Q: What does DFT (r2SCAN) give for NbTaMgO6 in P-31c, No. 163?
A: The cell volume per atom is 11.6 Å3/atom.

Q: What does DFT (r2SCAN) give for Ga2InPtLa in P4/nmm, No. 129?
A: The cell volume per atom is 21.6 Å3/atom.

Task: estimate the DFT (r2SCAN) result for V2Ni3S8 in Pbam, No. 55.
Answer: cell volume per atom 17.4 Å3/atom

Measurements on HfPdGa (P-62c) find a volume of 16.99 Å³/atom (293 K, diffraction).
Q: What does DFT (r2SCAN) give for HfPdGa in P63/mmc?
A: The cell volume per atom is 16.8 Å3/atom.

Q: What does DFT (r2SCAN) give for RhRb2F5 in P4/mmm, No. 123?
A: The cell volume per atom is 19.1 Å3/atom.

Task: estimate the DFT (r2SCAN) result for BeYTlF6 in P2_1/m, No. 11.
Answer: cell volume per atom 13.8 Å3/atom

Task: estimate the r2SCAN+rVV10 result for NbIn2Cl6 in P2_1/c, No. 14.
Answer: cell volume per atom 26.6 Å3/atom

Task: estimate the r2SCAN+U+rVV10 result for ordered VBr1.5Cl0.5 in C2/m, No. 12.
Answer: cell volume per atom 24.9 Å3/atom